DFT results

Task: estimate the DD-RSH-CAM result for NaIF (space group I4/mmm).
Answer: theoretical bandgap energy 2.75 eV

Task: estimate the DFT-PBEsol result for ordered BaS0.25Se0.75 (space group Cmmm).
Answer: compression modulus 42 GPa

Q: What does MACE-MPA-0 (machine-learned potential) give for ordered Hg0.25Mg0.75S0.25Te0.75 (space group Amm2) (remark: without LO-TO splitting)?
A: The top zone-centre optical mode is 300 1/cm.

Task: estimate the MACE-MPA-0 (machine-learned potential) result for AlVO4 (aluminum vanadium oxide) (space group Fd-3m).
Answer: cell volume per atom 11.4 A^3/atom

Q: What does r²SCAN+SOC give for Sn7Ge3PbSi (space group P3m1) (1.5 GPa)?
A: The cell volume per atom is 30.3 A^3/atom.

Q: What does DFT-PBEsol give for the Ca-Zr-Pt compound CaZr2Pt3 (space group P4/mmm)?
A: The basal-plane resistivity scaling figure of merit (ρ0λ) is 9.247 10⁻¹⁶ Ω m², the ρ × λ parallel to the c axis is 21.48 10⁻¹⁶ Ω m², the Poisson's ratio (Voigt–Reuss–Hill average) is 0.348, the polycrystalline P-wave velocity is 3.696 km s⁻¹, the vt (polycrystal) is 1.786 km s⁻¹ and the Debye temperature derived from elastic moduli is 221.7 K.

Q: What does DFT (r2SCAN) give for MgO (magnesium oxide) (space group R3m)?
A: The lowest zone-center optical phonon frequency (negative if imaginary) is 121.5 1/cm, the average high-frequency dielectric constant is 2.835, the static refractive index n(0) averaged over directions is 1.684 and the refractive index difference ne − no is 0.009.
Measurements on MgO (Fm-3m) find a refractive index of 1.7227 (polycrystal, at 1000 nm, 293 K). Measurements on MgO (cubic, Fm-3m) find an electronic permittivity of 2.964.

Q: What does WC give for AgAuZnCl4 (silver gold zinc chloride) (space group I-4)?
A: The effective mass of electrons is 0.36 m_0.

Task: estimate the hybrid DFT (HSE06) result for AgHg2AlTe4 (silver mercury aluminum telluride) (space group I-42m) (3 GPa) (remark: without LO-TO splitting).
Answer: top zone-centre optical mode 325 1/cm

Q: What does r²SCAN+SOC give for Al3InBSb5 (space group R3m) (remark: doubtful: it includes the strain energy of another functional's geometry)?
A: The enthalpy of formation is 0.00 eV per atom.

Task: estimate the rVV10 result for 3R-NbS2 (space group R3m).
Answer: cell volume per atom 20.0 A^3/atom

Q: What does hybrid DFT (HSE06) give for La2Ni3Ge (lanthanum nickel germanide) (space group P-6m2) ((0001)-plane biaxial strain: -1%) (remark: without LO-TO splitting)?
A: The top zone-centre optical mode is 240 1/cm.

Q: What does SCAN+rVV10 give for AuO2F6 (space group P-1) (3 GPa)?
A: The maximum local spin moment is 0.439 Bohr magnetons.

Task: estimate the DFT (LDA) result for 1T-ZrTe2 (space group P-3m1) (+1.5% uniaxial strain along [1-100]) (remark: without LO-TO splitting).
Answer: top zone-centre optical mode 221 1/cm

Task: estimate the vdW-DF3-opt1 result for WRu2Zn (space group Fm-3m) (at 5 GPa).
Answer: cell volume per atom 13.7 A^3/atom

Q: What does DFT-PBEsol give for AgCdAlSe3 (space group Cm) (remark: without LO-TO splitting)?
A: The top zone-centre optical mode is 377 1/cm.